Calculated properties

LiCrO2 (R3m) / r2SCAN+rVV10 / V/N 8.7 A^3/atom [experimental value: LiCrO2 (R-3m): volume = 8.76 Å³/atom (diffraction)]